First-principles data

Experiment gives MgO (Fm-3m) a volume of 9.33 Å³/atom (298 K, diffraction). Calculations on wurtzite magnesium oxide with r²SCAN+U yield a cell volume per atom of 12 A^3/atom.
With r²SCAN+rVV10, we obtain for Ba2Zn5Mn2As2Te4Se2 (P-4m2) a site magnetic moment (max.) of 3.94 μB, a spontaneous magnetization of 0.00 T and a ferromagnetic stabilization energy relative to the lowest competing magnetic order of -449 meV per magnetic atom.
With r²SCAN, we obtain for Al6Ge (P-4m2) a magnetization M of 0.0 Bohr magnetons per atom.
Calculations on Cr3S4 (I41/amd) (u: 6.5, double counting: fixed, bands: pbesol, kelvin: 600) with PBEsol+DMFT at 600 K with U = 6.5 eV and a fixed double counting yield a magnetic-ion contribution to the states at the poorer edge of the DMFT gap (0 if there is no gap or a wide band sets it) of 0.00 %.
Calculations on LiV2O4 (Imma) with r²SCAN+U yield a mass per unit volume of 4.01 g/cm3 and an energy relative to competing phases of 24 meV atom⁻¹.
With r²SCAN, we obtain for Ti5Mn7Sn4 (P-43m) a mass per unit volume of 6.90 g/cm3, an energy relative to competing phases of -1 meV atom⁻¹, a cohesive energy of the solid of 3.94 eV atom⁻¹ and a density of states at the Fermi level of 0.55 per eV per atom.
With r²SCAN, we obtain for Mn3Fe3Ge2B (P-62m) a mass per unit volume of 7.53 g/cm3, an energy relative to competing phases of 6 meV atom⁻¹, a cohesive energy of the solid of 4.39 eV atom⁻¹ and a density of states at the Fermi level of 0.42 per eV per atom.
With HSE, we obtain for Mn5P2Te2 (P-3m1) a calculated smallest valence-to-conduction band separation at the same k-point of 1.57 eV.
With r²SCAN+rVV10, we obtain for Zr3B2P8O24F10 (P-1) an E_f of -2.9 eV atom⁻¹.
Calculations on TiCu3P2 (P-3m1) with r²SCAN+rVV10 yield a mass per unit volume of 6.37 g/cm3, an energy relative to competing phases of 200 meV atom⁻¹, a cohesive energy of the solid of 4.37 eV atom⁻¹ and a density of states at the Fermi level of 0.13 per eV per atom.
With r²SCAN+U, we obtain for CuAuCrO5 (P21/m) a mass per unit volume of 5.70 g/cm3 and an energy relative to competing phases of 46 meV atom⁻¹.
Calculations on molybdenum pentoxide (P-1) with r²SCAN+U yield a mass per unit volume of 4.18 g/cm3 and an energy relative to competing phases of 33 meV atom⁻¹.
With r²SCAN, we obtain for magnesium hafnate (R3c) an E_f of -3.4 eV atom⁻¹.
With r²SCAN+U, we obtain for MnFeF5 (P21/c) a site magnetic moment (max.) of 4.15 μB, a spontaneous magnetization of 0.00 T and a ferromagnetic stabilization energy relative to the lowest competing magnetic order of -84 meV per magnetic atom.
With r²SCAN+U, we obtain for Cu2BeO3 (P-4m2) a cell volume per atom of 9 A^3/atom.
Calculations on MoTeSe (Cm) with G0W0 with spin-orbit coupling yield a calculated band gap of 1.1 eV.
With r²SCAN+rVV10, we obtain for TiWS4 (Cm) (no spin) a cell volume per atom of 19 A^3/atom.
Calculations on the MnFe2 (1 3 0) surface (Cmcm) with r²SCAN yield a surface formation energy of 1.9 J/m².
With r²SCAN, we obtain for Mg3ZnS4 (P-43m) a modulus of rigidity of 24 GPa and a tensile modulus of 63 GPa.
In experiments on Fe2O3 (haematite, R-3c), the density is 5.3 g/cm³ (specific gravity). With r²SCAN+U, we obtain for Fe2O3 (I212121) a mass per unit volume of 4.83 g/cm3 and an energy relative to competing phases of 43 meV atom⁻¹.
Calculations on the RaSiF6 (1 1 0) surface (F-43m) with r²SCAN yield a surface formation energy of 0.3 J/m².
Calculations on the SnGe (2 1 2) surface (P21/m) with r²SCAN yield a work function φ of 4.5 eV.
Calculations on MnPt2AsF3 (Pc) with r²SCAN+rVV10 yield a site magnetic moment (max.) of 4.24 μB, a spontaneous magnetization of 0.00 T, an absolute spin polarisation at the Fermi level of 0.00 % and a ferromagnetic stabilization energy relative to the lowest competing magnetic order of -22 meV per magnetic atom.
Calculations on YMg2O2(PO4) (P-1) with r²SCAN+rVV10 yield an E_f of -3.1 eV atom⁻¹.
Calculations on ScNi2B (P6222) with r²SCAN yield an E_f of -0.6 eV atom⁻¹.
With r²SCAN, we obtain for FeGa2Sn (P4/nmm) an E_f of 0.1 eV atom⁻¹.
Calculations on MnNiRhAl2 (I4mm) with r²SCAN yield an E_f of -0.7 eV atom⁻¹.
Calculations on NiCo3S4 (P-42m) with r²SCAN+rVV10 yield a cell volume per atom of 16 A^3/atom.
With a learned potential, on a structure that the potential relaxed and DFT didn't, we obtain for FeIr6AlB (P4/nmm) a volume after relaxation with a machine-learning interatomic potential instead of DFT of 13.31 A^3/atom, a MLFF formation energy E_form of the MLFF-optimised structure without DFT re-optimisation of -0.226 eV atom⁻¹ and a ML-potential decomposition energy (negative if stable, structure relaxed by the potential and not by DFT) of 76 meV atom⁻¹.
With r²SCAN+rVV10, we obtain for InC2 (P21/c) a mass per unit volume of 5.26 g/cm3, an energy relative to competing phases of 16 meV atom⁻¹, a cohesive energy of the solid of 6.01 eV atom⁻¹ and a density of states at the Fermi level of 0.17 per eV per atom.
Calculations on CuCoIn2Se5 (P1) with r²SCAN+rVV10 yield a mass per unit volume of 5.83 g/cm3, an energy relative to competing phases of 57 meV atom⁻¹, a cohesive energy of the solid of 3.57 eV atom⁻¹ and a density of states at the Fermi level of 0.12 per eV per atom.
Calculations on AlTiNS2 (C2/m) with r²SCAN+rVV10 yield a magnetization M of 0.0 Bohr magnetons per atom.